Calculated properties

Task: estimate the DFT-HSE06 result for the (110) face of chalcopyrite AgAlS₂ (4.0 Å film).
Answer: calculated direct gap E_g,dir 4.119 eV
As measured, bulk AgAlS2 (I-42d) has a band gap of 3.13 eV (single crystal, room-temperature gap).

Q: What does PBE0@PBE give for the (110) face of zinc blende BN (9.0 Å film)?
A: The calculated direct gap E_g,dir is 4.942 eV.
Experiment gives BN (hexagonal (layered), P63/mmc) a smallest direct gap of 6.42 eV (film, 300 K, photocurrent excitation spectroscopy).

Task: estimate the HSEsol result for the (010) face of monoclinic Ge₅SSe₂Te₂ (space group Cm) (8.0 Å film).
Answer: calculated direct gap E_g,dir 1.203 eV

Task: estimate the TPSS result for the (100) face of tetragonal ordered InP₀.₆As₀.₄ (space group I4̄m2) (8.6 Å film).
Answer: calculated direct gap E_g,dir 1.078 eV
Experiment gives InP0.6As0.4 (alloy, F-43m) a band gap of 0.93 eV (film, 4 K, photoluminescence).

Q: What does HSE06@PBE give for an isolated sheet of trigonal ordered GaTe₀.₅Se₀.₅ (space group P3m1) (1 layer)?
A: The calculated direct gap E_g,dir is 1.921 eV.
In the lab, GaTe0.5Se0.5 (alloy, monoclinic, C2/m) shows a band gap of 1.8 eV (nanostructure, photoluminescence).

Task: estimate the WC result for the (10-10) surface of wurtzite MgS (space group P63mc) (10.5 Å film).
Answer: calculated direct gap E_g,dir 3.153 eV

Task: estimate the DFT-HSE06 result for the (112̄0) face of rhombohedral ordered Cd₀.₅Hg₀.₅Te (space group R3m) (4.6 Å film).
Answer: calculated direct gap E_g,dir 2.312 eV

Q: What does PBE+D3(BJ) give for an isolated sheet of monoclinic In₃GaSe₃S (space group Pm) (2 layers)?
A: The calculated direct gap E_g,dir is 1.194 eV.

Task: estimate the DFT-HSE06 result for the (010) surface of Ge2STe (space group Cm) (4.0 Å film).
Answer: calculated direct gap E_g,dir 1.867 eV

Q: What does DFT-r2SCAN give for monoclinic Sn₂PtS₃Se₃ (space group Cm)?
A: The calculated direct gap E_g,dir is 1.455 eV.

Task: estimate the DFT-PBEsol result for the (010) face of monoclinic Li₃Al₂GaO₆ (lithium aluminum gallium oxide) (space group C2/m) (12.8 Å film).
Answer: calculated direct gap E_g,dir 3.491 eV

Q: What does MS2 give for the (110) surface of chalcopyrite CuGaSe2 (space group I-42d) (7.9 Å film)?
A: The calculated direct gap E_g,dir is 1.344 eV.
Measurements on bulk CuGaSe2 (I-42d) find a band gap of 1.68 eV (bulk).

Task: estimate the HSE06@PBE result for an isolated sheet of γ-GaSe (space group R3m) (4 layers).
Answer: calculated direct gap E_g,dir 1.821 eV
When GaSe (R3m) is measured, the band gap is 3.5 eV (film, doped, 1 layer, 77 K, Scanning tunnelling spectroscopy).

Q: What does DFT (LDA) give for an isolated sheet of rhombohedral Bi₂Te₂S (space group R3̄m) (2 layers)?
A: The calculated direct gap E_g,dir is 0.586 eV.
Measurements on bulk Bi2Te2S (R-3m) find a band gap of 0.22 eV (polycrystal, from the Seebeck coefficient against temperature).

Q: What does DFT-PBEsol give for the (11-20) surface of HgCdSTe (space group P3m1) (8.7 Å film)?
A: The calculated direct gap E_g,dir is 1.245 eV.

Q: What does r²SCANh give for monoclinic ZrSSe (space group Cm)?
A: The calculated direct gap E_g,dir is 1.512 eV.

Q: What does HSE06@PBE give for the (101̄1) face of α-Ga₂O₃ (8.3 Å film)?
A: The calculated direct gap E_g,dir is 3.678 eV.
Experiment gives bulk Ga2O3 (α (corundum), R-3c) a smallest direct gap of 5.3 eV.

Task: estimate the r²SCAN+D3(BJ) result for an isolated sheet of monoclinic ordered Sb₂Se₀.₅Te₂.₅ (space group P2/m) (2 layers).
Answer: calculated direct gap E_g,dir 0.599 eV

Q: What does DFT (LDA) give for monoclinic SnGe₂N₄ (space group P2₁/m)?
A: The calculated direct gap E_g,dir is 1.737 eV.

Q: What does PBE0@PBE give for the (110) surface of Pb6S3SeTe2 (space group P2/m) (3.8 Å film)?
A: The calculated direct gap E_g,dir is 1.681 eV.

Task: estimate the DFT-HSE06 result for a sheet of BiSbSeTe2 (space group P2/m) (1 layer).
Answer: calculated direct gap E_g,dir 1.411 eV

Task: estimate the HSEsol result for tetragonal AgCuO (silver copper oxide) (space group P4₃22).
Answer: calculated direct gap E_g,dir 1.609 eV

Q: What does DFT-r2SCAN give for the (010) face of monoclinic HfPt₂Se₅Te (space group Cm) (3.8 Å film)?
A: The calculated direct gap E_g,dir is 0.632 eV.

Q: What does HSE06@PBE give for the (11-20) surface of wurtzite ZnS (space group P63mc) (5.7 Å film)?
A: The calculated direct gap E_g,dir is 3.992 eV.
When bulk ZnS (2H, P63mc) is measured, the band gap is 3.91 eV (2 K, gap at Gamma).

Q: What does HSE06@PBE give for an isolated sheet of monoclinic ZrSn₂S₆ (zirconium tin sulfide) (space group C2/m) (2 layers)?
A: The calculated direct gap E_g,dir is 2.309 eV.

Q: What does PBE+D3(BJ) give for an isolated sheet of monoclinic ZrSnS₄ (zirconium tin sulfide) (space group P2/m) (2 layers)?
A: The calculated direct gap E_g,dir is 0.922 eV.

Q: What does HSE06+D3(BJ) give for the (111) face of cuprite-type Ag₂O (10.9 Å film)?
A: The calculated direct gap E_g,dir is 1.471 eV.
In the lab, bulk Ag2O (Pn-3m) shows a band gap of 1.4 eV.

Q: What does HSE06@PBE give for Li2HfF6 (space group P-31m)?
A: The calculated direct gap E_g,dir is 10.36 eV.

Q: What does DFT-HSE06 give for perovskite BaZrS₃?
A: The calculated direct gap E_g,dir is 1.820 eV.
In the lab, it shows a band gap of 1.73 eV (perovskite, direct, UV-Vis and photoluminescence).

Task: estimate the DFT-PBE result for the (110) surface of TiO2(B) (space group C2/m) (7.2 Å film).
Answer: calculated direct gap E_g,dir 2.936 eV
Experiment gives bulk TiO2 (anatase, I41/amd) a smallest direct gap of 3.5 eV.

Task: estimate the rev-vdW-DF2 result for the (001) face of orthorhombic Sr₂PdO₃ (strontium palladium oxide) (space group Immm) (12.7 Å film).
Answer: calculated direct gap E_g,dir 0.426 eV

Task: estimate the DFT-PBE result for the (010) face of orthorhombic ordered Sn₀.₅Si₀.₅O₂ (space group Cmmm) (12.9 Å film).
Answer: calculated direct gap E_g,dir 1.505 eV